- SnWSSe3 (space group Pm): rVV10 formation energy -0.32 eV/atom
- CaC2 (space group I4/mmm), at 4 GPa: PBEsol (remark: without LO-TO splitting) highest zone-center phonon 1873 cm-1 [experimental value: CaC2 (I4/mmm) at ambient pressure: highest zone-centre phonon = 1858 cm⁻¹ (Raman)]